Calculated properties

hexagonal sodium antimonide
functional: DFT (LDA)
atomic volume: 27.4 Å³ per atom
expt.: volume 29.48 Å³/atom (diffraction)

LiBrF in I4/mmm
functional: DFT (LDA)
atomic volume: 16.1 Å³ per atom

cubic aluminum arsenide
functional: DFT-PBEsol
atomic volume: 23.0 Å³ per atom
expt.: volume 22.67 Å³/atom (diffraction)

wurtzite aluminum nitride in P63mc, biaxially strained by -3% in the (11-20) plane
functional: PBE+D3(BJ)
atomic volume: 10.1 Å³ per atom
expt.: unstrained AlN (P63mc): volume 10.43 Å³/atom (diffraction)

germanium oxide in C2221
functional: PET-OMat-S (machine-learned potential)
atomic volume: 16.9 Å³ per atom
expt.: GeO2 (P42/mnm): volume 9.21 Å³/atom (diffraction)

CsCl-type iron monoaluminide, biaxially strained by +2.4% in the (001) plane
functional: CHGNet 0.3.0 (machine-learned potential)
atomic volume: 12.1 Å³ per atom
expt.: unstrained FeAl (Pm-3m): volume 12.32 Å³/atom (diffraction)

strontium titanium oxide in P4mm
functional: DFT-PBEsol
atomic volume: 11.8 Å³ per atom
expt.: SrTiO3 (Pm-3m): volume 11.91 Å³/atom (diffraction)

Si2N2O in Cmc21, +1.2% uniaxial strain along [100]
functional: PET-MAD-S 1.6+D3(BJ) (machine-learned potential)
atomic volume: 11.9 Å³ per atom
expt.: unstrained Si2N2O (Cmc21): volume 11.81 Å³/atom (diffraction)

Co6ZrGe3Si3 in P-6m2, +1.6% axial strain in the [1-100] direction
functional: DFT (r2SCAN)
atomic volume: 12.4 Å³ per atom

CaTl2Sn in P4/mmm
functional: AM05
atomic volume: 27.3 Å³ per atom

Zr3HfO8 in I-42m
functional: MACE-MPA-0 (machine-learned potential)
atomic volume: 11.7 Å³ per atom

WTiO5 in Pmn21, P = 6 GPa
functional: PET-OMAD-S (machine-learned potential)
atomic volume: 12.6 Å³ per atom